Computed values

formula, space group, system, method, remark, result, measured
Cl₄HgTi₂, No. 2, "bromine substitutional on chlorine (site 2 of 2), 1-in-16 replacement", SevenNet-0 (machine-learned potential), doubtful: it includes the strain energy of another functional's geometry, energy of substitution 0.55 eV, -
AlGaTi₁₀, No. 12, -, PBEsol, doubtful: it relaxed to a cell whose proportions differ from the given one's by over 8%, mean density of states in a window of roughly ±0.4 eV centred on E_F 1.254 states/eV per atom; ΔH_mix relative to Ti₅Al (Cmmm) and Ti₅Ga (Cmmm) 0.875 meV per atom, -
Sc3Ir2In3, P-62m, "(10-10) surface, 12.8 Å film", BEEF-vdW, doubtful, mean density of states in a window of roughly ±0.2 eV centred on E_F 0.684 states/eV per atom, -
silver tetracyanoborate, No. 215, "gallium substitutional on nitrogen, 1-in-16 replacement", r²SCAN+D3(BJ), doubtful: it includes the strain energy of another functional's geometry, energy of substitution 3.82 eV, -
AlGePSr₂, No. 11, -, PBEsol, -, lowest zone-centre optic mode frequency (negative when imaginary) 57.26 1/cm, -
Ca₂SrZn₂, -, "(100) surface slab, slab thickness of about 9 Å, indexed in the ordered cell, Ca atoms nearest the surface replaced with Ba", HSE06, doubtful, mean density of states in a window of roughly ±0.2 eV centred on E_F 0.762 states/eV per atom, -
Sr5AgZn4, P4/mmm, "(101) surface, 11.2 Å film", HSE06, doubtful: it includes the strain energy of another functional's geometry, surface formation energy 0.68 J/m^2, -
fluorite-type PtSn₂, -, "chromium substitutional on platinum, 1-in-8 replacement", r2SCAN, -, mean density of states in a window of roughly ±0.4 eV centred on E_F 0.302 states/eV per atom; net spin magnetisation per cell 3.342 μ_B; maximum site-projected spin moment 3.278 μ_B, -
Fe₂Ga₃ (0001), No. 164, 19.5-Å-thick slab, optB86b-vdW, -, workfunction 4.72 eV, -
V2Co2PtNi3, I4mm, -, r2SCAN, -, mean density of states in a window of roughly ±0.4 eV centred on E_F 0.887 states/eV per atom; spin polarization ratio near the Fermi energy -25.22 %; maximum site-projected spin moment 2.009 μ_B, -
BaCuZn2, R-3m, "(11-20) surface, 6.4 Å film", HSE06, -, calculated VBM–CBM gap 0.00 eV, -
CGaV₂ MAX phase, -, "gold substitutional on vanadium, 1-in-16 replacement", PBEsol, -, energy of substitution 3.71 eV, -
N₂ScY, No. 10, -, HSE06, -, calculated largest energy gap near the Fermi level 0.979 eV; calculated HOMO-LUMO energy gap ΔE_HL 0.979 eV, -
Ba2CrF6, Cmce, -, PBEsol+DMFT, -, largest persistent d-electron local moment in the paramagnet 3.929 μ_B; instantaneous d-shell moment (maximum over sites) 3.957 μ_B, -
CsCl-type iron monoaluminide, -, -, r²SCAN-L, -, mean density of states in a window of roughly ±0.4 eV centred on E_F 1.111 states/eV per atom; spin polarization ratio near the Fermi energy -70.95 %; maximum site-projected spin moment 0.733 μ_B, ordered moment 0 μB (for Fe)
B20 AlPt, -, "manganese substitutional on platinum, doped with 3.12% manganese", MS1, doubtful, net spin magnetisation per cell 3.969 μ_B, -